orthorhombic AlAsGa₄Sb₄ (space group Imm2), neutral vacant Ga site (site 1 of 4), 30-atom supercell by DFT-r2SCAN → computed max. energy gap near E_F 0.526 eV, computed energy gap between occupied and unoccupied states 0.000 eV
α-PbO2-type O₂Ti, Ce-for-Ti substitution, on 1 of 8 sublattice sites by Hartree-Fock → computed max. energy gap near E_F 13.34 eV, computed energy gap between occupied and unoccupied states 13.34 eV [experiment: O2Ti (Pbcn): band gap 3.18 eV (powder, nanostructure, valence-loss EELS and UV-VIS diffuse reflectance)]
rhombohedral cadmium zinc tin oxide CdZn₃Sn₂O₈ (space group R3̄m), neutral Cd on the Sn site, 28-atom supercell by DFT-HSE06 → computed max. energy gap near E_F 0.750 eV, computed energy gap between occupied and unoccupied states 0.731 eV, total spin magnetic moment of the cell 2 μ_B, max. atomic spin moment m_s 0.486 μ_B
MoS₃SeW, 2D sheet by GW (G₀W₀@PBEsol) → computed max. energy gap near E_F 2.628 eV, computed energy gap between occupied and unoccupied states 2.628 eV
monoclinic CaH₆N₃Rb (space group C2/c), neutral vacant H site (site 2 of 3), 44-atom supercell by DFT-PBEsol → computed max. energy gap near E_F 1.502 eV, computed energy gap between occupied and unoccupied states 0.412 eV
trigonal STe₇W₄ (space group P3m1), neutral vacant Te site (site 3 of 7), 36-atom supercell by DFT-HSE06 → computed max. energy gap near E_F 0.414 eV, computed energy gap between occupied and unoccupied states 0.414 eV, total spin magnetic moment of the cell 0.000 μ_B, max. atomic spin moment m_s 0.000 μ_B
3R-AgAlO₂, Rh-for-Ag substitution, on 1 of 7 sublattice sites by DFT-HSE06 (remark: doubtful) → computed max. energy gap near E_F 1.161 eV [experiment: undoped AgAlO2 (3-layer polytype, R-3m): band gap 3.2 eV (powder, diffuse reflectance)]
orthorhombic rubidium copper hafnium telluride Rb₂Cu₂HfTe₄ (space group C222), Se-for-Te substitution, on 1 of 16 sublattice sites by DFT-HSE06 → computed max. energy gap near E_F 2.116 eV, computed energy gap between occupied and unoccupied states 2.116 eV
monoclinic sodium iron oxide NaFeO₂ (space group Pc), Cl-for-O substitution (site 2 of 2), on 1 of 16 sublattice sites by HSE12s → computed max. energy gap near E_F 2.891 eV, computed energy gap between occupied and unoccupied states 2.891 eV, total spin magnetic moment of the cell 1 μ_B, max. atomic spin moment m_s 4.047 μ_B
rhombohedral Ge₂HfN₈Si₃ (space group R3̄m) by evGW0@r²SCAN → computed max. energy gap near E_F 2.401 eV, computed energy gap between occupied and unoccupied states 2.401 eV
calcium manganese iodide Ca₂MnI₆, neutral vacant Mn site in a sheet, 36-atom supercell by HISS → computed max. energy gap near E_F 4.772 eV, computed energy gap between occupied and unoccupied states 0.114 eV, total spin magnetic moment of the cell 13 μ_B, max. atomic spin moment m_s 4.719 μ_B
tetragonal CdP₂Si (space group I4̄2d) by HISS → computed max. energy gap near E_F 2.284 eV, computed energy gap between occupied and unoccupied states 2.284 eV [experiment: band gap 2.2 eV]
monoclinic magnesium zinc tin oxide MgZn₃Sn₂O₈ (space group C2/m), S-for-O substitution (next to 1 Mg, 2 Sn and 1 Zn), on 1 of 16 sublattice sites by PBEsol+D3 → computed max. energy gap near E_F 1.135 eV, computed energy gap between occupied and unoccupied states 1.135 eV
Pb3O4 (space group P42/mbc), In substituting for Pb (6-fold site), 1 in 12 by DFT-r2SCAN → computed max. energy gap near E_F 1.596 eV, computed energy gap between occupied and unoccupied states 0.000 eV [experiment: Pb3O4 (P42/mbc): band gap 2.1 eV (n-type)]
monoclinic potassium chromium oxide K₂Cr₃O₁₀ (space group P2₁/c), neutral vacant O site (site 4 of 10), 60-atom supercell by DFT-PBEsol → computed max. energy gap near E_F 1.418 eV, computed energy gap between occupied and unoccupied states 0.248 eV
orthorhombic Na₃OPS₃ (space group Cmc2₁), Se-for-S substitution (5-fold site), 4.17% Se doping by DFT-HSE06 → computed max. energy gap near E_F 3.959 eV, computed energy gap between occupied and unoccupied states 3.959 eV